First-principles data

formula  symmetry  case  method  volume [Å³ per atom]  observed
PbCdSnSe$_{3}$  P3m1  -  r2SCAN meta-GGA  27  -
Sc5RhZn4  P4/mmm  -  r2SCAN meta-GGA  18  -
Sr$_{2}$RhCdN  P4/mmm  -  DFT-LDA  21  -
Cd$_{3}$Hg$_{2}$Se$_{2}$Te$_{3}$  Cm  +0.8% biaxial strain parallel to (001)  Stillinger-Weber (force field)  32  -
Cs3RbSn4Bi4  Cm  -  r2SCAN meta-GGA  43  -
Y$_{3}$In$_{4}$Al$_{2}$  C2/m  -  PET-OMat-S (machine-learned potential)  24  -
cubic BaTiO$_{3}$  -  -  rigid-ion Morse (force field)  13  volume 13.61 Å³/atom (diffraction)
SrY2S3  Immm  -  r2SCAN meta-GGA  23  -
Nb3Si4C7  R3m  -  r2SCAN meta-GGA  12  -
Ge3Pb2C3  P-6m2  -  r²SCAN+rVV10  23  -
AuAg8  I4/mmm  +1% biaxial strain in the (001) plane  EAM (force field)  17  -
V$_{5}$Ta$_{3}$  P4/mmm  -  GGA-PBEsol  15  -
In$_{2}$Al$_{5}$As$_{4}$P$_{3}$  R3m  at 1 GPa  GGA-PBEsol  23  -
Ca2ScTaO6  P4/mmm  -  SevenNet-0+D3(BJ) (machine-learned potential)  13  -
Cu  Fm-3m  -1.5% uniaxial strain along [001]  GFN1-xTB (tight binding)  14  unstrained Cu (Fm-3m): volume 11.60 Å³/atom (diffraction)
Pb3Sb2O8  C2/m  -  r²SCAN+rVV10  16  -